GGA-PBEsol gives chalcopyrite BeSnAs2 (remark: without LO-TO splitting) a highest phonon wavenumber at q = 0 (without LO–TO splitting) of 532 cm⁻¹.
GGA-PBE gives chalcopyrite copper aluminum ditelluride (-2.4% uniaxial strain along [110]) (remark: without LO-TO splitting) a highest phonon wavenumber at q = 0 (without LO–TO splitting) of 314 cm⁻¹.
Experiment gives Si0.5Ge0.5 (diamond-type random alloy, Fd-3m) a highest zone-centre phonon of 490 cm⁻¹ (film, 300 K, Raman scattering). GFN1-xTB (tight binding) gives SiGe in P21/m (-2% biaxial strain in the (001) plane) (remark: without LO-TO splitting) a highest phonon wavenumber at q = 0 (without LO–TO splitting) of 461 cm⁻¹.
revPBE predicts that tetragonal In2SbP in No. 115 (remark: without LO-TO splitting) has a highest phonon wavenumber at q = 0 (without LO–TO splitting) of 253 cm⁻¹.